| Crystal | Symmetry | Functional | Average Drude plasma frequency [eV] | experimental value |
|---|---|---|---|---|
| tetragonal LaAgSb<sub>2</sub> | P4/nmm | r²SCAN+rVV10, from the Fermi surface | 4.37 | plasma energy 5.01 eV (single crystal, in the basal plane, 295 K, reflectivity) |